Calculated properties

rock-salt ZnTe (space group Fm-3m)
functional: DFT-LDA
average volume per atom: 22 Å3/atom
measured: ZnTe (F-43m): volume = 28.22 Å³/atom (diffraction)

Mo3O (space group P-31c), at 4.5 GPa
functional: DFT (PBEsol)
density of electronic states g(E) within roughly 0.4 eV on either side of the Fermi level: 0.796 states/eV per atom

CaZnO2 (space group P-4m2)
functional: HSE06@PBE
computed E_g^dir: 3.542 eV

ZrSi3O8 (space group Fmm2), +1.5% (100) biaxial strain
functional: DFT (r2SCAN)
average volume per atom: 21 Å3/atom

MgZnSe2 (space group P3m1)
functional: MACE-MPA-0 (machine-learned potential)
heat of formation: -1.0 eV atom⁻¹

Co3NiCu2 (space group Cm), +2% strain along the [010] axis, no transverse cell relaxation
functional: EAM (force field)
strain energy: 3.391 meV atom⁻¹
stress along the uniaxial loading direction (positive for tension): 4.574 GPa

CrPtS4 (space group P2/m), +0.75% uniaxial strain along [001]
functional: rev-vdW-DF2
a-axis lattice constant: 4.991 Å
lattice constant b: 3.489 Å
c lattice constant: 6.038 Å
ρ_calc: 5.927 g/cm³
average nearest-neighbor distance: 2.372 Å
d_min(S–first shell): 2.365 Å

CsCl-type cesium auride
functional: PET-OMat-S (machine-learned potential)
remark: without LO-TO splitting
highest Γ-point phonon frequency: 48 cm^-1

Au4NiIn2Sn (space group Pmm2)
functional: PET-OMat-S (machine-learned potential)
heat of formation: 0.0 eV atom⁻¹

CdZnTe2 (space group P-4m2)
functional: DFT (r2SCAN)
modulus of rigidity (Hill average): 19.00 GPa
Young's modulus (Voigt–Reuss–Hill average): 49.94 GPa
elastic constant C11: 74.41 GPa
elastic constant C12: 22.13 GPa
elastic constant C13: 36.96 GPa

SnBi (space group R-3m)
functional: DFT (PBEsol)
remark: doubtful: it includes the strain energy of another functional's geometry
energy relative to the Cmce phase: 74.93 meV atom⁻¹

Cd5Pb3Te8 (space group Cm)
functional: SCAN
computed bandgap energy: 1.2 eV

Hf4S7Se (space group R3m)
functional: DFT (PBE)
bulk modulus: 42 GPa

TaNbW2Se8 (space group Pmm2), -2.4% (010) biaxial strain
functional: r²SCAN+D3(BJ)
a-axis lattice constant: 3.291 Å
lattice constant b: 13.06 Å
c lattice constant: 5.717 Å
ρ_calc: 8.602 g/cm³
average nearest-neighbor distance: 2.541 Å
d_min(Ta–first shell): 2.544 Å

Ba2LuNbO6 (space group P4/mmm), at 6 gigapascals
functional: DFT (PBE)
a-axis lattice constant: 4.176 Å
c lattice constant: 8.320 Å
ρ_calc: 7.306 g/cm³
average nearest-neighbor distance: 2.191 Å
average Lu-site bond length (6 nearest neighbors): 2.138 Å

Re3Mn3In2C2 (space group P-4m2), -3% (001) biaxial strain
functional: SCAN
remark: not the ground state
density of electronic states g(E) within roughly 0.2 eV on either side of the Fermi level: 0.657 states/eV per atom
spin polarization near E_F: -26.71 %
highest spin moment of any atom: 3.108 Bohr magnetons

SnPbSSe (space group Pm), under uniaxial strain of -0.75% in the [010] direction
functional: DFT-LDA
average volume per atom: 25 Å3/atom

InGa2AlSb4 (space group Cm)
functional: DFT (PBEsol)
remark: without LO-TO splitting
highest Γ-point phonon frequency: 311 cm^-1

Ga5SbSe2Te7 (space group P3m1)
functional: r²SCAN+rVV10
density of electronic states g(E) within roughly 0.4 eV on either side of the Fermi level: 0.327 states/eV per atom

InAl2Bi3 (space group P3m1)
functional: DFT (PBEsol)
remark: doubtful
elastic constant C13: 24.03 GPa
elastic constant C33: 74.48 GPa
elastic constant C44: 17.01 GPa

BaSrHf2O6 (space group Fm-3m)
functional: DFT-LDA
electron band mass: 0.47 m₀

GeHfO3 (space group Pm-3m)
functional: MACE-MPA-0 (machine-learned potential)
heat of formation: -2.3 eV atom⁻¹

ZrTi5N6 (space group C2/m), +2% biaxial strain in the (001) plane
functional: SevenNet-l3i5 (machine-learned potential)
strain energy: 11.78 meV atom⁻¹
average in-plane stress (tensile positive): 9.230 GPa

ScAlN2 (space group P4/mmm)
functional: hybrid DFT (HSE06)
computed E_g^dir: 1.845 eV

CsNbO3 (cesium niobate) (space group Amm2)
functional: rSCAN
hole effective mass (harmonic mean over directions): 2.678 m₀

AlGa2N3 (space group Imm2), +1.5% (001) biaxial strain
functional: rev-vdW-DF2
average volume per atom: 11 Å3/atom

WMo3S8 (space group P-6m2)
functional: GFN1-xTB (tight binding)
remark: doubtful: it relaxed to a cell whose proportions differ from the given one's by over 8%; without LO-TO splitting
highest Γ-point phonon frequency: 443 cm^-1

Ba2NbTiO6 (space group P4/mmm), +6.75% shear, axes [100] and [001]
functional: DFT (r2SCAN)
density of electronic states g(E) within roughly 0.2 eV on either side of the Fermi level: 0.232 states/eV per atom
strain energy: 20.40 meV atom⁻¹
shear stress: 7.319 GPa

GaP (space group P63mc), on the lattice of GaAs
functional: DFT (PBE)
lowest ω_opt(Γ) (< 0 if imaginary): 82.68 cm^-1

marcasite iron disulfide (space group Pnnm), +2% (001) biaxial strain
functional: PET-MAD-S 1.6 (machine-learned potential)
strain energy: 11.67 meV atom⁻¹
average in-plane stress (tensile positive): 6.724 GPa

NaCuCl2 (space group R-3m)
functional: DFT (r2SCAN)
average volume per atom: 19 Å3/atom

Nb2CO (space group P-6m2)
functional: DFT (PBEsol)
average volume per atom: 11 Å3/atom